Calculated properties

Experiment gives GeO2 (P42/mnm) an electronic permittivity of 4.1 (in the basal plane). cristobalite-type germania (P41212, no. 92) was studied in r²SCAN, where its strongest Raman line equals 435 cm-1, its strongest Raman line percent of area equals 70, its strongest Raman line efficiency equals 260 ×10⁻⁹ per cm per sr, its total Raman efficiency equals 370 ×10⁻⁹ per cm per sr and its mean electronic permittivity equals 2.78. Within r²SCAN, orthorhombic SrAl4S7 (Pmn21, no. 31) is found to have a strongest Raman line of 261 cm-1, a strongest Raman line percent of area of 40, a strongest Raman line efficiency of 410 ×10⁻⁹ per cm per sr, a total Raman efficiency of 1000 ×10⁻⁹ per cm per sr and a mean electronic permittivity of 4.36. Within r²SCAN, LaMgON (Pca21) is found to have a strongest Raman line of 291 cm-1, a strongest Raman line percent of area of 13, a strongest Raman line efficiency of 160 ×10⁻⁹ per cm per sr, a total Raman efficiency of 1200 ×10⁻⁹ per cm per sr and a mean electronic permittivity of 5.25. Within r²SCAN, monoclinic RbLi7Si2O8 (C2/m, no. 12) is found to have a strongest Raman line of 832 cm-1, a strongest Raman line percent of area of 27, a strongest Raman line efficiency of 20 ×10⁻⁹ per cm per sr, a total Raman efficiency of 72 ×10⁻⁹ per cm per sr and a mean electronic permittivity of 2.58. orthorhombic iron diboride (Pnma, no. 62) was studied in r²SCAN, where its strongest Raman line equals 710 cm-1, its strongest Raman line percent of area equals 31, its strongest Raman line efficiency equals 19000 ×10⁻⁹ per cm per sr, its total Raman efficiency equals 62000 ×10⁻⁹ per cm per sr and its mean electronic permittivity equals 30.37. Within r²SCAN, BeCdGe2As4 (I-4) is found to have a strongest Raman line of 181 cm-1, a strongest Raman line percent of area of 25, a strongest Raman line efficiency of 16000 ×10⁻⁹ per cm per sr, a total Raman efficiency of 62000 ×10⁻⁹ per cm per sr and a mean electronic permittivity of 13.04. Within r²SCAN, orthorhombic BaCu2Se2 (Pnma, no. 62) is found to have a strongest Raman line of 73 cm-1, a strongest Raman line percent of area of 19, a strongest Raman line efficiency of 870 ×10⁻⁹ per cm per sr, a total Raman efficiency of 4500 ×10⁻⁹ per cm per sr and a mean electronic permittivity of 8.97. Within r²SCAN, orthorhombic Ca2ZnMoN4 (Pmn21, no. 31) is found to have a strongest Raman line of 874 cm-1, a strongest Raman line percent of area of 29, a strongest Raman line efficiency of 480 ×10⁻⁹ per cm per sr, a total Raman efficiency of 1600 ×10⁻⁹ per cm per sr and a mean electronic permittivity of 5.62. rhombohedral ZrNb(PO4)3 (R3c, no. 161) was studied in r²SCAN, where its strongest Raman line equals 1104 cm-1, its strongest Raman line percent of area equals 9, its strongest Raman line efficiency equals 55 ×10⁻⁹ per cm per sr, its total Raman efficiency equals 580 ×10⁻⁹ per cm per sr and its mean electronic permittivity equals 3.13. tetragonal ZnBe3O4 (I-42m, no. 121) was studied in r²SCAN, where its strongest Raman line equals 662 cm-1, its strongest Raman line percent of area equals 50, its strongest Raman line efficiency equals 23 ×10⁻⁹ per cm per sr, its total Raman efficiency equals 47 ×10⁻⁹ per cm per sr and its mean electronic permittivity equals 3.25. Within r²SCAN, monoclinic GaSnIrS2 (Cm, no. 8) is found to have a strongest Raman line of 197 cm-1, a strongest Raman line percent of area of 27, a strongest Raman line efficiency of 4200 ×10⁻⁹ per cm per sr, a total Raman efficiency of 16000 ×10⁻⁹ per cm per sr and a mean electronic permittivity of 11.47. monoclinic C5H10ErNO8 (P21, no. 4) was studied in r²SCAN+rVV10 and r²SCAN, where its strongest Raman line equals 3057 cm-1, its strongest Raman line percent of area equals 6, its strongest Raman line efficiency equals 30 ×10⁻⁹ per cm per sr, its total Raman efficiency equals 500 ×10⁻⁹ per cm per sr and its mean electronic permittivity equals 2.62. monoclinic ZnAu2F8 (P21/c, no. 14) was studied in r²SCAN, where its strongest Raman line equals 593 cm-1, its strongest Raman line percent of area equals 56, its strongest Raman line efficiency equals 670 ×10⁻⁹ per cm per sr, its total Raman efficiency equals 1200 ×10⁻⁹ per cm per sr and its mean electronic permittivity equals 2.85. Within r²SCAN, CuBSeS (I212121) is found to have a strongest Raman line of 597 cm-1, a strongest Raman line percent of area of 23, a strongest Raman line efficiency of 830 ×10⁻⁹ per cm per sr, a total Raman efficiency of 3600 ×10⁻⁹ per cm per sr and a mean electronic permittivity of 8.35. monoclinic yttrium oxyorthogermanate (C2/c, no. 15) was studied in r²SCAN, where its strongest Raman line equals 818 cm-1, its strongest Raman line percent of area equals 24, its strongest Raman line efficiency equals 86 ×10⁻⁹ per cm per sr, its total Raman efficiency equals 360 ×10⁻⁹ per cm per sr and its mean electronic permittivity equals 3.46. Within r²SCAN, monoclinic KSmP2S6 (P21, no. 4) is found to have a strongest Raman line of 380 cm-1, a strongest Raman line percent of area of 26, a strongest Raman line efficiency of 720 ×10⁻⁹ per cm per sr, a total Raman efficiency of 2800 ×10⁻⁹ per cm per sr and a mean electronic permittivity of 4.70.